Computed values

α-iron, (001) surface, thickness t = 9.8 Å
functional: PBEsol
mean distance to the nearest neighbour: 2.402 Å
distance between the film's outermost nuclei: 8.347 Å
shortest distance between two atoms: 2.397 Å

monoclinic Ni3Pd2 (space group C2/m), (100) surface, thickness t = 11.2 Å
functional: MEAM (force field)
surface energy: 1.75 J/m2

BiSbTe3 (space group R3m), sheet, 1 layer
functional: PBE+D3(BJ)
computed smallest direct gap: 1.047 eV

tetragonal Ge2HfO8Zr (space group I-4), neutral O_i center, 24-atom cell, chemical potentials of the pure elements
functional: SevenNet-0+D3(BJ) (machine-learned potential)
formation energy: 2.13 eV

rhombohedral CdHgTe2 (space group R3m), (11-20) surface, thickness t = 9.4 Å
functional: PBE
electron affinity: 4.24 eV

trigonal HfN3TiV (space group P3m1), (11-20) surface, thickness t = 7.7 Å
functional: PBE
remark: doubtful
density of states within about 0.2 eV of the Fermi level: 0.630 states/eV per atom

monoclinic Al4AsP3 (space group Cm), (010) surface, thickness t = 7.8 Å
functional: PBEsol
surface energy: 0.92 J/m2

S7SeSi4, 2D slab
functional: PBEsol
remark: doubtful: it includes the strain energy of another functional's geometry
energy of mixing from SiS2 and SiSe2 as such sheets: 2.591 meV/atom

Ta2Nb2TiC5 (space group Cm), neutral Nb vacancy (site 2 of 2), 30-atom cell
functional: PBE
mean outward shift of the defect site's first shell of neighbours: 0.044 Å
largest shift of a host atom: 0.110 Å

tetragonal indium (space group I4/mmm), (001) surface, thickness t = 18.3 Å
functional: optB88-vdW
computed band gap: 0.00 eV
lab value: bulk In (I4/mmm): band gap = 0 eV (a metal, no gap)

trigonal CN2Nb2W (space group P3m1), Cl_C center, 1/4 substitution
functional: PBEsol
remark: doubtful: it includes the strain energy of another functional's geometry
substitution energy: 3.66 eV

GaAl, (10-10) film, about 8 Å thick ({211} on the underlying cubic axes)
functional: PBEsol
lattice constant a: 2.866 Å
lattice constant b: 14.32 Å
mean distance to the nearest neighbour: 2.761 Å
height between the outermost atoms: 7.266 Å

brunogeierite (Fe2GeO4)
functional: PBEsol
volume: 10.4 Å³/atom
lab value: volume = 10.63 Å³/atom (diffraction)

orthorhombic HInO2 (space group Pmn21), (100) surface, thickness t = 6.7 Å
functional: PBE
distance between the film's outermost nuclei: 5.460 Å
shortest distance between two atoms: 1.022 Å

cubic diamond (carbon)
functional: LDA
bulk modulus: 463 GPa
lab value: bulk modulus = 442 GPa (cubic, 298 K)

monoclinic In4SSeTe2 (space group Cm), 2D slab, 1-layer
functional: PBEsol+D3
remark: doubtful
electron affinity: 4.03 eV

α-titanium, (0001) surface, thickness t = 9.3 Å
functional: SCAN
remark: doubtful: it includes the strain energy of another functional's geometry
surface energy: 2.18 J/m2
lab value: Ti (P63/mmc): mean surface energy = 1.7 J/m²

rhombohedral MgO3Pb (space group R3c), (11-20) surface, thickness t = 10.8 Å
functional: rev-vdW-DF2
remark: doubtful: it includes the strain energy of another functional's geometry
surface energy: 1.37 J/m2

trigonal MoSeTe3W (space group P3m1), P_Se center, 1/4 substitution
functional: rev-vdW-DF2
lattice constant a: 3.482 Å
lattice constant c: 13.60 Å
mean distance from the doped site to its 3 nearest neighbours: 2.423 Å
change in volume per atom: -1.217 %

antimony telluride, neutral Vac_Te center (3-fold site) in a sheet, 35 atoms per supercell
functional: HSE06
computed gap between filled and empty levels: 0.489 eV

rhombohedral gallium telluride (space group R3m), 2D slab, 2 ML
functional: HSE06@PBE
remark: doubtful
ionization potential: 5.16 eV
lab value: GaTe (C2/m): ionisation energy = 4.95 eV

CuPt-ordered AlAs2Ga (space group R3m)
functional: PBEsol
formation energy: -0.37 eV/atom

HfMoN2 (space group P-6m2), (11-20) surface, 5.9 Å film
functional: revPBE
work function: 3.45 eV

spinel zinc indate
functional: PBE+D3(BJ)
remark: doubtful: it includes the strain energy of another functional's geometry
formation energy: -1.53 eV/atom

cubic Al4As3P (space group P-43m)
functional: PBE+D3(BJ)
shear modulus (Hill average): 42.19 GPa
Young's modulus (Hill average): 106.9 GPa
highest zone-centre vibration of the computed cell: 401.4 cm⁻¹
energy of mixing from AlAs and AlP in the F-43m structure: 5.381 meV/atom
Poisson's ratio (Hill average): 0.266
Vickers hardness (empirical estimate): 6.371 GPa

monoclinic Ge2PbSe4Sn (space group Pm)
functional: LDA
volume: 23.7 Å³/atom

monoclinic As4In5N (space group Cm), neutral In_i center, 30-atom cell, chemical potentials of the pure elements
functional: r²SCAN
remark: doubtful: a reported test of magnetic order or of stability may not show what is said of it
formation energy: -0.33 eV

rhombohedral CHf2N3Ti2 (space group R-3m)
functional: PET-OMat-S (machine-learned potential)
bulk modulus: 247 GPa

tetragonal AsIn4N2P (space group I-42m)
functional: r²SCAN
lattice constant a: 5.510 Å
lattice constant c: 10.95 Å

rhombohedral Bi2GaInO6 (space group R3)
functional: SevenNet-0 (machine-learned potential)
formation energy: -1.47 eV/atom

InGaAlAs3 (space group P3m1), (11-20) surface, 8.3 Å film
functional: PBEsol
remark: doubtful: it includes the strain energy of another functional's geometry
surface energy: 0.64 J/m2

MoSSe (space group P-6m2), neutral Se vacancy, 24-atom cell, from the pure elements
functional: optB88-vdW
remark: doubtful: it includes the strain energy of another functional's geometry
formation energy: 2.44 eV